Q: What does HISS give for ordered In0.5Al0.5As0.5Sb0.5 (R3m)?
A: The calculated band gap Eg is 0.63 eV.

Q: What does HISS give for CaSnO3 (R-3)?
A: The calculated largest Eg near the Fermi energy is 5.995 eV and the calculated highest occupied to lowest unoccupied eigenvalue gap is 5.995 eV.
Measurements on CaSnO3 (R-3) find a band gap of 4.4 eV (powder, optical absorption).

Q: What does r2SCAN meta-GGA give for a Pt atom occupying a Rh lattice site in MgScRhZn (F-43m) (1/8 substitution)?
A: The substitution energy E_sub is -0.98 eV.

Task: estimate the DFT (PBEsol) result for Co substituting for Ti (12-fold site) in Ti5Te4 (I4/m) (20% Co).
Answer: lattice parameter a 9.724 Å, cell parameter along the c axis 3.847 Å, ⟨d⟩ from the doped site to its 12 NNs 2.779 Å and change in average atomic volume -2.142 %